Calculated properties

## orthorhombic hafnium(IV) oxide in No. 29, (100) face, 7.8 Å thin film
SevenNet-0 (machine-learned potential) results
surface formation energy: 1.13 J/m²

## orthorhombic Al4PAs3 in No. 25, neutral As antisite on the Al site (next to 2 As and 2 P), 32 atoms per supercell, pure elements as reference
DFT-r2SCAN results
E_form: 2.83 eV

## tetragonal Ga2AlAs2Sb in No. 119, (100) face, 8.4 Å thin film
HSE06@PBE results
calculated E_gap: 1.40 eV

## trigonal ScCuS2 in No. 156, (11-20) face, 5.6 Å thin film
DFT-HSE06 results
calculated smallest direct gap: 2.184 eV
lab value: bulk ScCuS2 (P3m1): smallest direct gap = 2.3 eV (optical absorption)